First-principles data

compound & symmetry & case & method & remark & result & measured \\
\hline
La$_2$GeI$_2$ & R$\bar{3}$m & - & optB86b-vdW & - & volume 37 Å³ per atom & volume = 37.51 Å³/atom (diffraction) \\
WP2 & Cmc21 & (010) surface & PBE & - & surface formation energy 1.4 J/m^2 & - \\
BaSbO$_2$Cl & Cmcm & - & r2SCAN & - & E$_b$ (hydrogenic donor) 167.21 meV; hydrogenic donor radius 4.5 Å; static dielectric constant for point-charge screening 10.4 & - \\
H$_3$C–Si–O–Si(NH)–SH surface dimer & - & - & VASP (PBE, initial state) & - & shift of the nitrogen 1s core level -0.16 eV; ΔBE(Si 2p, right atom) 0.81 eV & - \\
Ca2Ir2Si & C2/c & (110) surface & r2SCAN & - & work function Φ 2.8 eV & - \\
Hf3N4 & P21/m & - & r2SCAN & - & area-averaged γ of the equilibrium crystal shape (ECS) 1.34 J/m^2; largest {hkl} Wulff area fraction 30 %; equilibrium crystal shape (ECS) flatness 1.63; elongation of the Wulff shape 1.05; Wadell sphericity of the Wulff polyhedron 0.84; formation energy ΔE$_f$ for a 5 nm crystallite -1.643 eV per atom & - \\
Na$_3$Al$_3$P$_4$O$_{16}$ & P$\bar{1}$ & - & NEVPT2 & - & E(⁴T_2) of Cr³⁺ 1.57 eV; Cr(III) ⁴T1(F) vertical excitation energy 2.52 eV & - \\
20 µm, 3.7×10¹⁵ cm⁻³ doped 2H-BAs drift layer & - & - & PBEsol & - & energy relative to the constituent binaries 5.1 meV/atom & - \\
C15 Laves phase Pd$_2$Ba (111) surface & - & - & PBE & - & work function Φ 2.2 eV & - \\
Al2O3: α-Al2O3 with 1 Mg and 2 H added, and 1 Al removed, in charge state +1, structure c7c1ae & - & - & our DFT code (PBEsol) & - & ΔE vs. initial structure -0.71 eV & - \\
TiS2 & P63mc & - & r2SCAN+D4 & - & E$_{form}$ -1.5 eV per atom & TiS2 (hexagonal, P-3m1): formation enthalpy = -407.1 kJ/mol, or -1.406 eV/atom (298 K) \\
CaTlP$_3$O$_9$ & P$\bar{6}$c2 & - & r2SCAN & - & E$_{form}$ -2.5 eV per atom & - \\
perovskite cesium calcium hydride & - & - & HSE06 & - & computed band gap E$_g$ 4.3 eV & - \\
Sm2MgCF4 & R-3m & - & r2SCAN & - & E$_{form}$ -3.0 eV per atom & - \\
Zr2Ti5N8 & P-1 & - & r2SCAN & - & density ρ 5.51 g/cm3; cohesive energy per atom 6.71 eV per atom; N(E$_F$) 0.28 per eV per atom & - \\
SrLiBr$_3$ & Pnma & - & an estimate of Eu²⁺'s light (r2SCAN+U ΔSCF and a learned potential's force constants) & - & estimated Stokes shift of the Eu²⁺ emission 0.15 eV; est. emission FWHM (Eu²⁺, 300 K) 148 meV & - \\
Sc$_4$C$_2$PI & R$\bar{3}$m & - & r2SCAN+rVV10 & - & volume 17 Å³ per atom & - \\
AlAs region 0.7 µm thick with a doping level of 1 × 10¹⁵ cm⁻³ & - & - & band-to-band tunnelling in the simulated diode, from HSE06-matched PBE bands & an upper limit & log₁₀ of the tunnelling current density J$_t$ at the breakdown voltage -20 A/cm² & - \\
Zn3Te2Br2 & P-4m2 & - & r2SCAN+rVV10 & - & E$_{form}$ -0.7 eV per atom & - \\
MoNi4 & I4/m & (121) surface, no spin & r2SCAN+rVV10 & - & surface formation energy 2.8 J/m^2 & - \\
Si: silicon with 2 C added and 4 Si removed, in charge state −2, structure 6be039 & - & - & our DFT code (PBEsol) & - & ΔE vs. initial structure 0.89 eV & - \\
Hf3Be4H & Imm2 & (101) surface & r2SCAN & - & surface formation energy 2.4 J/m^2 & - \\
MoS$_2$ containing 10^18.3 Nb atoms/cm³, grown at 480 °C and anion richness 0.7 (0 = anion-poor, 1 = anion-rich) & - & - & VASP (PBEsol with hybrid band edges) & an upper limit & log₁₀ of the charge carried by compensating defects in e per cm³ 12 & - \\
Cu$_2$SiO$_3$ & Cmc2$_1$ & - & HSE06 & - & computed minimum vertical gap between the valence and conduction bands 2.97 eV & - \\